{"compound": "Co1 Pb1 Sc2", "space_group": "P4/mmm", "method": "r²SCAN", "remark": "doubtful: it relaxed to a cell whose proportions differ from the given one's by over 8%", "computed band gap [eV]": 0.00}
{"compound": "Nb7 Ti1", "space_group": "I4/mmm", "method": "LDA (VWN)", "computed band gap [eV]": 0.00, "measured": "Nb0.875Ti0.125 (alloy, Im-3m): band gap 0 eV (a metal, no gap)"}
{"compound": "As1 Nb1", "space_group": "I4₁md", "method": "LDA", "computed band gap [eV]": 0.00, "measured": "band gap 0 eV (metallic, no gap)"}
{"compound": "PtS", "space_group": "Fm-3m", "method": "GGA-PBEsol", "computed band gap [eV]": 0.00, "measured": "PtS (P42/mmc): optical gap 0.8 eV (300 K, direct)"}
{"compound": "Cd1 Te1", "space_group": "P6₄22", "method": "r²SCAN", "computed band gap [eV]": 0.61, "measured": "Cd1 Te1 (F-43m): band gap 1.45 eV (298 K)"}
{"compound": "tetragonal SrWO₄", "system": "+3% shear strain between [001] and [100]", "method": "vdW-DF", "computed band gap [eV]": 4.24}
{"compound": "Cu6 Nb1 Te8 V1", "space_group": "P4̄m2", "method": "AK13", "computed band gap [eV]": 0.96}
{"compound": "GeO2", "space_group": "I4/m", "method": "HSE", "computed band gap [eV]": 4.92, "measured": "GeO2 (rutile, P42/mnm): band gap 4.6 eV"}
{"compound": "ordered Pb₃ZnTe₀.₅S₀.₅Se₃", "space_group": "I4mm", "method": "HSE", "computed band gap [eV]": 0.49}
{"compound": "Al1 La1 O6 Sc1 Y1", "space_group": "R3", "system": "-0.5% uniaxial strain along [11-20]", "method": "HSE", "computed band gap [eV]": 5.98}
{"compound": "Ga1 Sb1", "space_group": "P2/m", "method": "HSE", "computed band gap [eV]": 0.00, "measured": "Ga1 Sb1 (zinc-blende, F-43m): band gap 0.68 eV (direct)"}
{"compound": "Ni5 Pt1", "space_group": "P6̄2m", "method": "r²SCAN", "computed band gap [eV]": 0.00}
{"compound": "Co5 Ge3 Pd1", "space_group": "Amm2", "method": "PBEsol+DMFT", "computed band gap [eV]": 0.00}
{"compound": "Ta2VW3", "space_group": "P4/mmm", "method": "HSE", "computed band gap [eV]": 0.00}
{"compound": "sudovikovite (PtSe₂)", "method": "r2SCAN-L", "computed band gap [eV]": 0.00, "measured": "PtSe2 (1T, P-3m1): band gap 0.62 eV (film, bilayer, scanning tunneling spectroscopy)"}
{"compound": "MgHg6Te7", "space_group": "R3m", "method": "HSE", "computed band gap [eV]": 0.17}